Calculated properties

Crystal	Space group	System	measured	Method	Remark	Result
calcium rhodium arsenide (Ca<sub>2</sub>Rh<sub>2</sub>As)	P-1, triclinic	Bi<sub>As</sub> defect, 1 in 6	-	DFT-r2SCAN	-	substitution energy 1.17 eV
ordered ScZr<sub>0.5</sub>Ti<sub>1.5</sub>NbC<sub>4</sub>	C2/m, monoclinic	-	-	r2SCAN+rVV10	-	formation energy -0.88 eV/atom
GaInS<sub>2</sub>Se	Cmc2<sub>1</sub>, orthorhombic	2D form, 3 layers	-	HSEsol	doubtful: the cell may not be fully relaxed	computed band gap 2.50 eV
ordered Cd<sub>0.2</sub>Zn<sub>0.8</sub>S<sub>0.8</sub>Se<sub>0.2</sub>	I-4m2, tetragonal	(100) surface plane, 5.8 Å film	-	DFT-PBEsol	-	surface energy 0.51 J/m2
Ir-Co compound Ir<sub>3</sub>Co	I4/mmm, tetragonal	(100) surface plane, 7.5 Å film	-	DFT-HSE06	-	density of states within about 0.2 eV of the Fermi level 0.556 states/eV per atom; spin polarisation near the Fermi level -20.99 %; largest spin moment on one atom 2.390 μB
ordered Zr<sub>0.5</sub>Ti<sub>0.5</sub>I<sub>2</sub>	-	V<sub>I</sub><sup>0</sup> defect (site 2 of 4) in a sheet, 36-atom cell	-	HISS	doubtful: the cells may be in different spin or electronic states, so their differences needn't come from the stated change	computed widest gap near the Fermi level 1.108 eV
cadmium mercury zinc sulfide (CdHgZnS<sub>3</sub>)	P2<sub>1</sub>, monoclinic	-	-	DFT-r2SCAN	-	mean electron effective mass 0.13 m_e
Ir-Ni-Cu-Au compound IrNi<sub>5</sub>CuAu	Immm, orthorhombic	-	-	DFT-PBEsol	-	volume 11.9 Å³/atom
TaRu3	C2/m	neutral Ta vacancy, 32-atom cell, Ta-rich	-	PET-OMAD-S (machine-learned potential)	-	formation energy 4.55 eV
ordered Cd<sub>0.8</sub>Zn<sub>0.2</sub>O	R3m, rhombohedral	-	Cd0.8Zn0.2O (alloy, Fm-3m): optical gap = 2.52 eV (film, Optical gap)	vdW-DF-C09	-	computed band gap 0.00 eV
YMn₂Si	R3m	neutral point defect V_Mn (site 2 of 2), 32-atom cell	-	optPBE-vdW	-	density of states within about 0.4 eV of the Fermi level 0.842 states/eV per atom; spin polarisation near the Fermi level -1.96 %; net spin moment of the cell 4.184 μB; largest spin moment on one atom 1.515 μB
Al<sub>2</sub>ZnO<sub>4</sub> spinel	Fd-3m, cubic	Ni<sub>Al</sub> defect, 1 in 16	-	M05-2X	-	net spin moment of the cell 1 μB; largest spin moment on one atom 1.397 μB
scandium gallium oxide (Sc<sub>6</sub>Ga<sub>2</sub>O)	Fm-3m, cubic	Sc<sub>Ga</sub><sup>0</sup> defect, 36-atom cell, from the pure elements	-	DFT (LDA)	doubtful: it includes the strain energy of another functional's geometry	formation energy 1.95 eV
rock-salt NpTe	-	(110) surface plane, 6.5 Å film	-	r2SCAN+SOC	doubtful: it includes the strain energy of another functional's geometry	surface energy 0.59 J/m2
Zr2VCo3	R-3m	neutral Zr vacancy, 24-atom cell, from the pure elements	-	PET-OMat-S (machine-learned potential)	-	formation energy 2.24 eV
Y-Hf-Ga compound Y<sub>2</sub>HfGa<sub>2</sub>	P4/mbm, tetragonal	-	-	DFT-HSE06	-	computed band gap 0.00 eV
Ca-Sc-Ni compound CaSc<sub>4</sub>Ni<sub>5</sub>	P4/mmm, tetragonal	(110) surface plane, 4.5 Å film	-	DFT-HSE06	doubtful: it includes the strain energy of another functional's geometry	surface energy 1.13 J/m2
hafnium gold zinc nitride (Hf<sub>4</sub>AuZnN<sub>2</sub>)	P-6m2, hexagonal	(11-20) surface plane, 8.0 Å film	-	r2SCAN+SOC	-	work function 3.37 eV
Ni2CuIn	I4/mmm	(100) surface, 3.8 Å film	-	MS1	doubtful: it includes the strain energy of another functional's geometry	surface energy 1.57 J/m2
NiAs-type NbS	P63/mmc	(11-20) surface, 4.9 Å film	-	DFT-r2SCAN	doubtful	density of states within about 0.2 eV of the Fermi level 0.839 states/eV per atom
Al<sub>9</sub>In<sub>2</sub>GeAs<sub>2</sub>Sb<sub>10</sub>	Cm, monoclinic	far pair	-	DFT-r2SCAN	-	interaction energy of the pair (negative for attraction) 0.153 eV
Y-Sc-Pd-In compound YSc<sub>2</sub>Pd<sub>4</sub>In	R-3m, rhombohedral	Gd<sub>Y</sub> defect, 1 in 4	-	DFT-HSE06	-	density of states within about 0.4 eV of the Fermi level 0.463 states/eV per atom; spin polarisation near the Fermi level 0.18 %; net spin moment of the cell 7.459 μB; largest spin moment on one atom 7.112 μB
hafnium tantalum vanadium germanide (HfTaV<sub>2</sub>Ge<sub>2</sub>)	P4mm, tetragonal	Zr<sub>Hf</sub> defect, 1 in 4	-	DFT-HSE06	-	density of states within about 0.4 eV of the Fermi level 0.304 states/eV per atom
Cr-Al compound CrAl<sub>7</sub>	Fm-3m, cubic	-	-	PBEsol+SOC	-	density of states within about 0.4 eV of the Fermi level 0.513 states/eV per atom; largest spin moment on one atom 2.667 μB; largest orbital moment on one atom, in size 0.010 μB